First-principles data

We ran MACE-MPA-0 (machine-learned potential) on Pb3TiO5 (I4/mcm) and found that its lowest optical phonon at the zone centre (negative if imaginary) is -155.3 cm⁻¹.
We ran PET-OMat-S (machine-learned potential) on rutile (TiO2) and found that its lowest optical phonon at the zone centre (negative if imaginary) is -119.2 cm⁻¹.
When Y2O3 (Ia-3) is measured, the electronic permittivity is 3.7 (from n squared) and the refractive index is 1.92 (mean index). When Y2O3 (P6/mmm, hexagonal) (started as P321) is calculated with PBEsol, the lowest optical phonon at the zone centre (negative if imaginary) is 135.4 cm⁻¹, the mean electronic relative permittivity is 3.533, the long-wavelength refractive index (mean over directions) is 1.879 and the birefringence (extraordinary less ordinary index) is 0.271.
We ran PET-MAD-S 1.6 (machine-learned potential) on PbSi3C2Ge2 (P3m1) and found that its lowest optical phonon at the zone centre (negative if imaginary) is 49.89 cm⁻¹.
When ordered Ga0.75Al0.25As (Amm2, orthorhombic) is calculated with LDA, the lowest optical phonon at the zone centre (negative if imaginary) is 54.79 cm⁻¹.
We ran rigid-ion Morse (force field) on ZnSnO3 (R32) and found that its lowest optical phonon at the zone centre (negative if imaginary) is 114.1 cm⁻¹.
We ran r2SCAN on InN and found that its lowest optical phonon at the zone centre (negative if imaginary) is 86.11 cm⁻¹.
In the lab, Si3N4 (P63/m) shows an electronic permittivity of 4 and a refractive index of 2.02 (β, single crystal, at 589 nm, in the basal plane, immersion). We ran PBEsol on β-Si3N4 (P6_3/m, hexagonal) (started as P63/m) and found that its lowest optical phonon at the zone centre (negative if imaginary) is 174.2 cm⁻¹, its mean electronic relative permittivity is 4.307, its long-wavelength refractive index (mean over directions) is 2.075 and its birefringence (extraordinary less ordinary index) is 0.019.
When CuAlMo2O8 (P2, monoclinic) is calculated with PET-MAD-S 1.6 (machine-learned potential), the lowest optical phonon at the zone centre (negative if imaginary) is 116.3 cm⁻¹.
We ran SevenNet-0 (machine-learned potential) on YAlGa6N8 (C2/m, monoclinic) and found that its lowest optical phonon at the zone centre (negative if imaginary) is -224.2 cm⁻¹.
Measurements on unstrained La2O2S (P-3m1) find an electronic permittivity of 4.67. When hexagonal La2O2S (P-3m1, trigonal) (+1.5% biaxial strain in the (0001) plane, other dimensions held) is calculated with PBE, the lowest optical phonon at the zone centre (negative if imaginary) is 95.43 cm⁻¹ and the mean electronic relative permittivity is 5.183.
When ordered GaAs0.5Sb0.5 (P3m1, trigonal) (on the lattice of In2AsSb) is calculated with PET-MAD-S 1.6 (machine-learned potential), the lowest optical phonon at the zone centre (negative if imaginary) is 61.82 cm⁻¹.